Calculated properties

Compound; Symmetry; System; Method; Remark; Result; measured
B1 magnesium sulphide; -; +2% biaxial strain in the (001) plane; PBE+D3(BJ); -; volume 18 Å³/atom; unstrained MgS (Fm-3m): volume = 17.61 Å³/atom (diffraction)
cubic rhenium trioxide; -; +2.4% biaxial strain in the (001) plane; DFT-PBEsol; doubtful; "resistivity from phonons at 300 K (in the basal plane) 6.952 μΩ cm; resistivity from phonons at 300 K (along c) 5.910 μΩ cm; electron-phonon coupling constant λ 0.219; electrons' mean free path at 300 K 21.55 nm"; unstrained ReO3 (Pm-3m): resistivity = 10 μΩ cm (300 K)
Ir-Rh compound IrRh; P4/mmm, tetragonal; -; PET-OMAD-S (machine-learned potential); -; "transverse speed of sound in a polycrystal 3.489 km/s; elastic Debye temperature 480.2 K"; -
hexagonal niobium diboride; -; at 2 GPa; DFT-PBEsol; -; calculated band gap 0.0 eV; NbB2 (P6/mmm) at ambient pressure: band gap = 0 eV (a metal, no gap)
trigonal magnesium bismuthide; -; -; PET-OMAD-S (machine-learned potential); -; bulk modulus 39 GPa; bulk modulus = 37 GPa (trigonal CaAl2Si2-type, 300 K, equation of state fit to powder XRD)
cubic NaCs2SbCl6; -; -; DFT-HSE06; -; calculated smallest direct gap 4.081 eV; -
AlB2-type zirconium diboride; -; at 2.5 GPa; DFT-PBEsol; -; phonon-limited resistivity at 300 K 5 μΩ cm; ZrB2 (AlB2 type, P6/mmm) at ambient pressure: resistivity = 9.2 μΩ cm (293 K)
villiaumite (sodium fluoride); -; -; PBE0@PBE; -; calculated band gap 9.3 eV; optical gap = 10.71 eV
Sc-Ni-Ga compound ScNi2Ga; Fm-3m, cubic; -; PET-OMAD-S (machine-learned potential); without LO-TO splitting; highest zone-center phonon frequency 274 cm-1; -
RuMo3N4; P-6m2; on the lattice of TaMo3N4; DFT-r2SCAN; -; density of states within about 0.2 eV of the Fermi level 0.517 states/eV per atom; -
B2 CoAl; Pm-3m; -; DFT-PBE; -; "density of states within about 0.2 eV of the Fermi level 0.399 states/eV per atom; Drude plasma energy (mean over directions) 3.992 eV; resistivity times mean free path, ρλ (mean over directions) 17.21 10⁻¹⁶ Ω m²"; -
anti-CdI2-type tantalum hemicarbide; -; at 3 GPa; rev-vdW-DF2; -; density of states within about 0.2 eV of the Fermi level 0.239 states/eV per atom; -
titanium niobium nitride (TiNb2N3); P-6m2, hexagonal; -; DFT (LDA); -; formation energy -1.7 eV/atom; -
NaH; Fm-3m; at 12 GPa; DFT-PBEsol; -; volume 10 Å³/atom; NaH (Fm-3m) at ambient pressure: volume = 14.53 Å³/atom (diffraction)
rock-salt NaCl; Fm-3m; at 6 GPa; PET-OMAD-S (machine-learned potential); -; bulk modulus 52 GPa; NaCl (rock salt, Fm-3m) at ambient pressure: bulk modulus = 24 GPa
boron nitride (BN); Fmm2, orthorhombic; +1.5% biaxial strain in the (010) plane; GFN1-xTB (tight binding); -; "energy relative to the unstrained cell 13.37 meV/atom; mean in-plane stress, positive in tension 14.86 GPa"; -